SrIrZnGa in R3m | PET-OMat-S (machine-learned potential) | bulk modulus B 60 GPa
BiTe3 in P4/mmm, No. 123 | N12 | lowest q = 0 optical phonon frequency ν_opt (minus sign if imaginary) 36.20 cm⁻¹
Ga2B3P5 in Imm2 | DFT (LDA) (remark: doubtful: the gap is so narrow that the bands may be crossed or inverted) | calculated band gap Eg 0.12 eV
Mo3Cu in Pm-3n, No. 223 | MACE-MPA-0 (machine-learned potential) | lowest q = 0 optical phonon frequency ν_opt (minus sign if imaginary) 107.7 cm⁻¹
Zr2Ti2SnSb in I4mm, No. 107 | HSE12s | calculated band gap Eg 0.00 eV
CoPt8 in I4/mmm, +0.75% biaxial strain in the (001) plane | DFT-r2SCAN | density of states N(E) averaged over approximately EF ± 0.2 eV 1.038 states/eV per atom | spin polarisation near the Fermi level -17.40 % | largest local spin magnetic moment μ_spin 2.348 μ_B | energy difference ΔE with respect to the unstrained lattice 1.346 meV per atom | ⟨σ∥⟩ (tension positive) 1.903 GPa
TaAsO5 in P4/nmm, -3.6% uniaxial strain along [110] | DFT-HSE06 | average volume per atom 12.7 Å3/atom
MgCd5S6 in Cm, No. 8 | DFT-PBEsol | total (electronic + ionic) dielectric constant 9.1
Rb2Li2GeO4 in C2/m | SCAN | mh* (harmonic average over directions) 2.037 m_0
Mo3Zn in Pm-3n, No. 223 | mBEEF (remark: doubtful: the average over energy may be far from the value at the Fermi level itself, and can even change the other way) | density of states N(E) averaged over approximately EF ± 0.2 eV 0.620 states/eV per atom
Sn3C3Pb2 in R3m, No. 160 | PET-MAD-S 1.6 (machine-learned potential) | ω_max(Γ) of the simulation cell 1434 cm⁻¹
Mg2SnGeO6 in C2/m | DFT-PBEsol (remark: doubtful) | mh* (harmonic average over directions) 1.957 m_0
manganese(II) metasilicate (MnSiO3) in R-3, No. 148 | rigid-ion Morse (force field) | average volume per atom 9.8 Å3/atom; vs expt.: MnSiO3 (P-1): volume = 11.50 Å³/atom (diffraction)
NbCoCu4 in F-43m | MS-B86bl | enthalpy of formation 0.10 eV/atom
LaMg in Imma, No. 74 | SCAN+rVV10 (remark: doubtful: it includes the strain energy of another functional's geometry) | enthalpy of formation -0.10 eV/atom; vs expt.: LaMg (Pm-3m): formation enthalpy = -4.3 kcal/mol (298 K)
MgHfPd2 in Fm-3m, No. 225 | DFT (LDA) | calculated band gap Eg 0.00 eV
NaCuMgSnSe4 in I-4, No. 82 | DFT-PBEsol | average volume per atom 26.3 Å3/atom
Cu4Ni2Sn3Sb3 in R32, No. 155, +3% biaxial strain in the (11-20) plane | DFT-HSE06 | density of states N(E) averaged over approximately EF ± 0.4 eV 0.335 states/eV per atom | ⟨σ∥⟩ (tension positive) 3.332 GPa
Mg2Ti2Pd in I4/mmm, No. 139 | HISS | average volume per atom 18.0 Å3/atom
CsCu3Se2 in P-3m1, No. 164 | vdW-DF3-opt2 (remark: without LO-TO splitting) | top zone-centre optical mode 332 cm⁻¹
TiNb2V in F-43m | DFT-r2SCAN | unit-cell edge length a 6.427 Å | calculated density 7.120 g cm⁻³ | mean nearest-neighbor separation 2.783 Å
Ga2Al3As5 in R3m, No. 160, on the lattice of Ga2Al3P5 | DFT-PBEsol | calculated direct band gap 1.645 eV
PbB2SeS3 in C2, No. 5 | DFT-r2SCAN | enthalpy of formation -0.50 eV/atom
Zn2SnSiO6 in R3, No. 146, +3.6% biaxial strain in the (11-20) plane | DFT-PBEsol | average volume per atom 10.3 Å3/atom